* PbSiO₃ (lead metasilicate) (Pm-3m), (001) plane strained biaxially by -1.5%: r²SCAN V/N 10.1 Å3/atom; vs lab value: unstrained PbSiO3 (P2/c): volume 14.93 Å³/atom (diffraction)
* Na₂CuAs (Cmcm): r²SCAN lowest zone-centre optic mode frequency (negative when imaginary) 96.40 cm^-1